We ran DFT (r2SCAN) on FeCo5 (Cmmm, no. 65) and found that its bulk modulus B0 is 204 GPa.
When the (111) surface of V3Co4Be7Si (Fm-3m) is calculated with DFT (r2SCAN), the specific surface energy is 2.98 J/m^2.
We ran r²SCAN+rVV10 on CsTa8Te12 (P-1, no. 2) and found that its γ (most stable face and termination) is 0.11 J/m^2 and its work function Φ for the most stable facet and termination is 2.98 eV.
We ran r²SCAN+rVV10 on RbBe2I5 (P31m) and found that its degree of elongation of the equilibrium particle shape is 1.
We ran r²SCAN+rVV10 on KTlLa2Se4 (P2/m, no. 10) and found that its formation energy per atom is -1.87 eV per atom.
When PbGeO4 (Pbcn, no. 60) is calculated with DFT (r2SCAN), the calculated bandgap energy is 0.34 eV.
When the BaSb2Te4 (0001) surface (P6_3mc, no. 186) is calculated with r²SCAN+rVV10, the specific surface energy is 0.15 J/m^2.
When the neutral K vacancy (V_K) in K28H26O (R3m, no. 160) is calculated with r²SCAN+rVV10 (remark: unsure), the M_tot(with vacancy) − M_tot(pristine) is 0.00 Bohr magnetons.
When In6S7 (P2_1/m, no. 11) is calculated with hybrid DFT (HSE06), the calculated direct gap Eg^dir is 0.81 eV and the calculated band gap including spin-orbit coupling is 0.81 eV. Experiment gives In6S7 (P21/m) a band gap of 0.64 eV (single crystal, electrical conductivity and Hall coefficient against temperature) and a band gap of 0.75 eV (intrinsic dark conductivity).
We ran DFT (r2SCAN) on ilmenite NiTiO3 (R-3, no. 148) and found that its bulk modulus B0 is 202 GPa.
When Sr5Bi3O12 (P-1, no. 2) is calculated with DFT (r2SCAN), the net magnetic moment μ is 0.00 μB per atom.
When AcTe3 (Cmcm, no. 63) is calculated with r²SCAN+D4, the mass density is 7.37 g/cm^3, the energy above the lowest-energy combination of other phases is 16 meV per atom and the DOS(EF) is 0.20 per eV per atom.
We ran hybrid DFT (HSE06) on GaPO4 (P2/c, no. 13) and found that its formation energy per atom is -2.24 eV per atom. Measurements on GaPO4 (trigonal, P3121) find a formation enthalpy of -1413 kJ/mol.
We ran DFT (r2SCAN) on Al2Si34C35O (Fmm2, no. 42) and found that its bulk modulus B0 is 223 GPa.
When RbBiO3 (C2/m, no. 12) is calculated with hybrid DFT (HSE06), the calculated bandgap energy is 2.63 eV.
We ran DFT (r2SCAN) on ScAl3C3 (R3m) and found that its mass density is 3.30 g/cm^3, its energy above the lowest-energy combination of other phases is 27 meV per atom and its energy of cohesion is 5.84 eV per atom.